Calculated properties

ZnMoO₄ (P2₁/c)
functional: r2SCAN
field gradient Vzz (Zn): -1.52 ×10²¹ V/m²
field gradient's asymmetry (Zn): 0.84
quadrupole coupling size (Zn): 4.48 MHz
highest NQR line (Zn): 1.22 MHz
field gradient Vzz (Mo): 6.01 ×10²¹ V/m²
field gradient's asymmetry (Mo): 0.92

Ba₂ZrO₃ (Immm)
functional: r2SCAN
field gradient Vzz (Ba): 2.49 ×10²¹ V/m²
field gradient's asymmetry (Ba): 0.91
quadrupole coupling size (Ba): 14.2 MHz
highest NQR line (Ba): 8.03 MHz
field gradient Vzz (Zr): 20.4 ×10²¹ V/m²
field gradient's asymmetry (Zr): 0.32

SrTeSe2 (Cmc21)
functional: r2SCAN+rVV10
field gradient Vzz (Sr): 3.15 ×10²¹ V/m²
field gradient's asymmetry (Sr): 0.34
quadrupole coupling size (Sr): 23.2 MHz
highest NQR line (Sr): 3.83 MHz
field gradient Vzz (Te): -94.7 ×10²¹ V/m²
field gradient's asymmetry (Te): 0.24

IrVTe4 (Cm)
functional: r2SCAN+rVV10
field gradient Vzz (V): 2.03 ×10²¹ V/m²
field gradient's asymmetry (V): 0.61
quadrupole coupling size (V): 2.55 MHz
highest NQR line (V): 0.525 MHz

SrY₃(BO₃)₄ (R32)
functional: r2SCAN
field gradient Vzz (Sr): -3.15 ×10²¹ V/m²
field gradient's asymmetry (Sr): 0.00
quadrupole coupling size (Sr): 23.3 MHz
highest NQR line (Sr): 3.88 MHz
field gradient Vzz (Y): -5.06 ×10²¹ V/m²
field gradient's asymmetry (Y): 0.10

La₂Fe₂Ni₁₅ (R3̄m)
functional: r2SCAN
field gradient Vzz (La): 8.01 ×10²¹ V/m²
field gradient's asymmetry (La): 0.00
quadrupole coupling size (La): 39.9 MHz
highest NQR line (La): 8.55 MHz
field gradient Vzz (Fe): -0.49 ×10²¹ V/m²
field gradient's asymmetry (Fe): 0.00

ScNi₂Cu (P4/mmm)
functional: r2SCAN
field gradient Vzz (Sc): 0.03 ×10²¹ V/m²
field gradient Vzz (Ni): -3.83 ×10²¹ V/m²
field gradient's asymmetry (Ni): 0.06
quadrupole coupling size (Ni): 15.0 MHz
highest NQR line (Ni): 7.50 MHz
field gradient Vzz (Cu): -2.28 ×10²¹ V/m²

BaTiO₃ (C2/c)
functional: r2SCAN
field gradient Vzz (Ba): 14.7 ×10²¹ V/m²
field gradient's asymmetry (Ba): 0.68
quadrupole coupling size (Ba): 83.7 MHz
highest NQR line (Ba): 45.0 MHz
observed: BaTiO3 (P4mm): quadrupole coupling = 2.8 MHz (for Ba, for ¹³⁷Ba, at room temperature)

Zr₆PtBi (Pm3̄)
functional: r2SCAN
field gradient Vzz (Zr): -10.2 ×10²¹ V/m²
field gradient's asymmetry (Zr): 0.80
quadrupole coupling size (Zr): 43.3 MHz
highest NQR line (Zr): 11.9 MHz
field gradient Vzz (Pt): 0.00 ×10²¹ V/m²
field gradient Vzz (Bi): 0.00 ×10²¹ V/m²

YIrH3 (Cmcm)
functional: r2SCAN
field gradient Vzz (Y): 3.20 ×10²¹ V/m²
field gradient's asymmetry (Y): 0.63

Ba₅Ni₂ (C2/c)
functional: r2SCAN
field gradient Vzz (Ni): -4.07 ×10²¹ V/m²
field gradient's asymmetry (Ni): 0.50
quadrupole coupling size (Ni): 16.0 MHz
highest NQR line (Ni): 8.30 MHz

Ag2GeTeS2 (Imm2)
functional: r2SCAN+rVV10
field gradient Vzz (Ag): 6.17 ×10²¹ V/m²
field gradient's asymmetry (Ag): 0.47
field gradient Vzz (Ge): -6.96 ×10²¹ V/m²
field gradient's asymmetry (Ge): 0.64
quadrupole coupling size (Ge): 33.0 MHz
highest NQR line (Ge): 5.31 MHz

BaNiSb (P2₁3)
functional: r2SCAN+rVV10
field gradient Vzz (Ba): -2.60 ×10²¹ V/m²
field gradient's asymmetry (Ba): 0.00
quadrupole coupling size (Ba): 14.9 MHz
highest NQR line (Ba): 7.43 MHz
field gradient Vzz (Ni): 1.34 ×10²¹ V/m²
field gradient's asymmetry (Ni): 0.00

Ca₂AgZn (P2₁/m)
functional: r2SCAN
field gradient Vzz (Ag): -4.92 ×10²¹ V/m²
field gradient's asymmetry (Ag): 0.84
field gradient Vzz (Zn): 3.51 ×10²¹ V/m²
field gradient's asymmetry (Zn): 0.24
quadrupole coupling size (Zn): 10.3 MHz
highest NQR line (Zn): 3.07 MHz

YAu4ZnAl2 (R-3m)
functional: r2SCAN
field gradient Vzz (Y): 0.74 ×10²¹ V/m²
field gradient's asymmetry (Y): 0.00
field gradient Vzz (Zn): 1.95 ×10²¹ V/m²
field gradient's asymmetry (Zn): 0.00
quadrupole coupling size (Zn): 5.74 MHz
highest NQR line (Zn): 1.72 MHz

Ba3SrPa2N6 (C2/m)
functional: r2SCAN
field gradient Vzz (Sr): 10.2 ×10²¹ V/m²
field gradient's asymmetry (Sr): 0.77
quadrupole coupling size (Sr): 75.1 MHz
highest NQR line (Sr): 11.9 MHz

SrMg₁₄MnO₁₆ (Pmmm)
functional: r2SCAN+U
field gradient Vzz (Sr): -12.6 ×10²¹ V/m²
field gradient's asymmetry (Sr): 0.28
quadrupole coupling size (Sr): 93.0 MHz
highest NQR line (Sr): 15.4 MHz
field gradient Vzz (Mn): -8.31 ×10²¹ V/m²
field gradient's asymmetry (Mn): 0.42

CsTaVS₅ (P1̄)
functional: r2SCAN+rVV10
field gradient Vzz (Cs): -3.53 ×10²¹ V/m²
field gradient's asymmetry (Cs): 0.89
quadrupole coupling size (Cs): 0.293 MHz
highest NQR line (Cs): 0.057 MHz
field gradient Vzz (Ta): -10.9 ×10²¹ V/m²
field gradient's asymmetry (Ta): 0.44

SrCu(CO3)2 (P-1)
functional: r2SCAN+U
field gradient Vzz (Sr): 4.41 ×10²¹ V/m²
field gradient's asymmetry (Sr): 0.76
quadrupole coupling size (Sr): 32.6 MHz
highest NQR line (Sr): 5.16 MHz
field gradient Vzz (Cu): -15.9 ×10²¹ V/m²
field gradient's asymmetry (Cu): 0.04

CaY₂Pd₉ (P4/mmm)
functional: r2SCAN
field gradient Vzz (Ca): 0.03 ×10²¹ V/m²
field gradient Vzz (Y): -0.11 ×10²¹ V/m²
field gradient's asymmetry (Y): 0.00

Ba₂HoReO₆ (Fm3̄m)
functional: r2SCAN
field gradient Vzz (Ba): -0.16 ×10²¹ V/m²
field gradient's asymmetry (Ba): 0.00
quadrupole coupling size (Ba): 0.885 MHz
highest NQR line (Ba): 0.442 MHz
field gradient Vzz (O): 2.22 ×10²¹ V/m²
field gradient's asymmetry (O): 0.12

inverse spinel NiAl₂O₄ (Imma)
functional: r2SCAN+U
field gradient Vzz (Ni): 6.29 ×10²¹ V/m²
field gradient's asymmetry (Ni): 0.12
quadrupole coupling size (Ni): 24.6 MHz
highest NQR line (Ni): 12.3 MHz

BaYb₂I₆ (P3̄1m)
functional: r2SCAN+rVV10
field gradient Vzz (Ba): 0.25 ×10²¹ V/m²
field gradient's asymmetry (Ba): 0.00
quadrupole coupling size (Ba): 1.44 MHz
highest NQR line (Ba): 0.718 MHz
field gradient Vzz (Yb): -0.67 ×10²¹ V/m²
field gradient's asymmetry (Yb): 0.00

C₁₉H₁₈ClNO (P1̄)
functional: r2SCAN+rVV10
field gradient Vzz (O): 16.5 ×10²¹ V/m²
field gradient's asymmetry (O): 0.96
quadrupole coupling size (O): 10.2 MHz
highest NQR line (O): 2.73 MHz
field gradient Vzz (N): 1.80 ×10²¹ V/m²
field gradient's asymmetry (N): 0.27